Calculated properties

In the lab, bulk GeS (Pnma) shows a smallest direct gap of 1.7 eV (single crystal, 20 K, photoreflectance). At the PBE0@PBE level, a two-dimensional crystal of orthorhombic germanium(II) sulfide (3 layers thick) shows a computed direct gap E_g,dir of 2.653 eV. Measurements on bulk GeSe2 (P21/c) find a band gap of 2.5 eV (crystalline). According to HSE06@PBE, the (100) surface of GeSe2 (Fdd2) (6.9 Å film) has a computed direct gap E_g,dir of 1.805 eV.